According to DFT-r2SCAN, monoclinic FeCo4Ga (C2/m) has a largest atomic moment of 3.01 μB, a magnetisation of 1.67 T, a size of the spin polarisation at Fermi level of 57 % and a lead of parallel spins over the best other order of 51.9 meV per magnetic atom. According to DFT-r2SCAN, cubic Sc12Co6Al (Im-3) has a largest atomic moment of 0.83 μB, a magnetisation of 0.03 T, a size of the spin polarisation at Fermi level of 32 % and a lead of parallel spins over the best other order of 14 meV per magnetic atom. At the DFT-r2SCAN level, Cr3Se8 (R-3) shows a largest atomic moment of 2.84 μB, a magnetisation of 0.41 T, a size of the spin polarisation at Fermi level of 13 % and a lead of parallel spins over the best other order of 35 meV per magnetic atom. According to DFT-r2SCAN, tetragonal Mn6FeZnN2 (P4/mmm) (remark: the magnetic order is undecided) has a largest atomic moment of 3.91 μB, a magnetisation of 0.00 T, a size of the spin polarisation at Fermi level of 0.00 % and a lead of parallel spins over the best other order of -64 meV per magnetic atom. According to r²SCAN+U, rhombohedral La4MgMo2O12 (R-3) has a largest atomic moment of 0.53 μB, a magnetisation of 0.00 T and a lead of parallel spins over the best other order of -5 meV per magnetic atom. According to DFT-r2SCAN, FePt6Zn (P4/mmm) has a largest atomic moment of 3.56 μB, a magnetisation of 0.47 T, a size of the spin polarisation at Fermi level of 17 % and a lead of parallel spins over the best other order of 10 meV per magnetic atom. At the DFT-r2SCAN level, monoclinic Fe8Co2Cu (C2/m) shows a largest atomic moment of 2.89 μB, a magnetisation of 2.31 T, a size of the spin polarisation at Fermi level of 49 % and a lead of parallel spins over the best other order of 88 meV per magnetic atom. According to r²SCAN+U, triclinic Zn2V4O9 (P-1) has a largest atomic moment of 1.42 μB, a magnetisation of 0.46 T and a lead of parallel spins over the best other order of 5 meV per magnetic atom. According to DFT-r2SCAN, rhombohedral Fe5Co4Ge (R-3m) has a largest atomic moment of 2.98 μB, a magnetisation of 2.04 T, a size of the spin polarisation at Fermi level of 41 % and a lead of parallel spins over the best other order of 51 meV per magnetic atom. According to r²SCAN+U, orthorhombic La3VO6 (Cmc2_1) (remark: the magnetic order is undecided) has a largest atomic moment of 1.44 μB, a magnetisation of 0.15 T and a lead of parallel spins over the best other order of 0.0 meV per magnetic atom. At the DFT-r2SCAN level, cubic Fe3Ir13 (Im-3m) (remark: the magnetic order is undecided) shows a largest atomic moment of 3.26 μB, a magnetisation of 0.17 T, a size of the spin polarisation at Fermi level of 1 % and a lead of parallel spins over the best other order of -81 meV per magnetic atom. According to DFT-r2SCAN, tetragonal Fe5Al6 (I4/mmm) has a largest atomic moment of 2.23 μB, a magnetisation of 0.00 T, a size of the spin polarisation at Fermi level of 0.00 % and a lead of parallel spins over the best other order of -62 meV per magnetic atom. According to DFT-r2SCAN, La5Sn2O12 (C2/m) has a largest atomic moment of 0.15 μB, a magnetisation of 0.04 T and a size of the spin polarisation at Fermi level of 97 %. At the DFT-r2SCAN level, orthorhombic Fe3Co5 (Cmmm) shows a largest atomic moment of 3.05 μB, a magnetisation of 2.35 T, a size of the spin polarisation at Fermi level of 58 % and a lead of parallel spins over the best other order of 139 meV per magnetic atom. According to DFT-HSE06, CoTeO4 (P21/c) has a largest atomic moment of 2.63 μB, a magnetisation of 0.00 T and a lead of parallel spins over the best other order of -10 meV per magnetic atom. At the DFT-r2SCAN level, tetragonal Co4Pt3 (I4/mmm) shows a largest atomic moment of 2.10 μB, a magnetisation of 1.14 T, a size of the spin polarisation at Fermi level of 59 % and a lead of parallel spins over the best other order of 7 meV per magnetic atom. At the DFT-r2SCAN level, tetragonal Fe2Pt (I4_1/amd) shows a largest atomic moment of 3.14 μB, a magnetisation of 1.85 T, a size of the spin polarisation at Fermi level of 60 % and a lead of parallel spins over the best other order of 78 meV per magnetic atom. At the DFT-PBEsol level, B20 chromium monogermanide shows a largest atomic moment of 0.70 μB, a magnetisation of 0.33 T, a size of the spin polarisation at Fermi level of 28 % and a lead of parallel spins over the best other order of 5 meV per magnetic atom. According to DFT-r2SCAN, orthorhombic Pr3OsSi (Fmmm) (remark: 4f moments left out; the magnetic order is undecided) has a largest atomic moment of 0.08 μB, a magnetisation of 0.05 T and a size of the spin polarisation at Fermi level of 17 %. At the r²SCAN+D4 level, trigonal ZrVI6 (P-31m) shows a largest atomic moment of 2.50 μB, a magnetisation of 0.00 T and a lead of parallel spins over the best other order of -38 meV per magnetic atom. According to DFT-r2SCAN, La5Ti2O12 (C2/m) (remark: the magnetic order is undecided) has a largest atomic moment of 0.11 μB, a magnetisation of 0.04 T, a size of the spin polarisation at Fermi level of 92 % and a lead of parallel spins over the best other order of 3 meV per magnetic atom. At the DFT-r2SCAN level, monoclinic SrMn4O8 (C2/m) shows a largest atomic moment of 3.22 μB, a magnetisation of 0.00 T and a lead of parallel spins over the best other order of -16 meV per magnetic atom. At the DFT-r2SCAN level, tetragonal Fe3B2 (P4/mbm) shows a largest atomic moment of 2.67 μB, a magnetisation of 1.90 T, a size of the spin polarisation at Fermi level of 32 % and a lead of parallel spins over the best other order of 125 meV per magnetic atom. According to DFT-r2SCAN, orthorhombic Ti4MoCo (Amm2) (remark: the magnetic order is undecided) has a largest atomic moment of 1.17 μB, a magnetisation of 0.00 T, a size of the spin polarisation at Fermi level of 0.00 % and a lead of parallel spins over the best other order of -4 meV per magnetic atom. According to DFT-PBEsol, cubic Nb3Mn3C (Fd-3m) has a largest atomic moment of 1.17 μB, a magnetisation of 0.35 T, a size of the spin polarisation at Fermi level of 28 % and a lead of parallel spins over the best other order of 6 meV per magnetic atom. According to DFT-r2SCAN, rhombohedral Ti4C3Sb (R-3m) (remark: the magnetic order is undecided) has a largest atomic moment of 0.15 μB, a magnetisation of 0.06 T, a size of the spin polarisation at Fermi level of 38 % and a lead of parallel spins over the best other order of 2.7 meV per magnetic atom. Measurements on Cr2F5 (C2/c) find an ordered moment of 2.66 μB (for Cr, 2 K, neutron powder diffraction). At the r²SCAN+U level, monoclinic dichromium pentafluoride (Cr2F5) (C2/c) shows a largest atomic moment of 3.06 μB, a magnetisation of 0.00 T and a lead of parallel spins over the best other order of -9 meV per magnetic atom. At the DFT-r2SCAN level, tetragonal Mn8Co (I4/mmm) shows a largest atomic moment of 3.77 μB, a magnetisation of 0.00 T and a size of the spin polarisation at Fermi level of 0.00 %. At the DFT-r2SCAN level, cubic V3Al (Pm-3n) shows a largest atomic moment of 1.17 μB, a magnetisation of 0.00 T, a size of the spin polarisation at Fermi level of 0.00 % and a lead of parallel spins over the best other order of -15 meV per magnetic atom. At the DFT-r2SCAN level, monoclinic Ba2CdRuO6 (C2/m) shows a largest atomic moment of 1.08 μB, a magnetisation of 0.16 T, a size of the spin polarisation at Fermi level of 100 % and a lead of parallel spins over the best other order of 9 meV per magnetic atom. Experimentally, Co2FeGa (Fm-3m) has a saturation moment per atom of 1.29 μB. At the DFT-r2SCAN level, Co2FeGa (Fm-3m) shows a largest atomic moment of 2.95 μB, a magnetisation of 1.32 T and a size of the spin polarisation at Fermi level of 6 %. According to DFT-r2SCAN, aeschynite-type YCrWO6 has a largest atomic moment of 2.35 μB, a magnetisation of 0.00 T and a lead of parallel spins over the best other order of -7 meV per magnetic atom.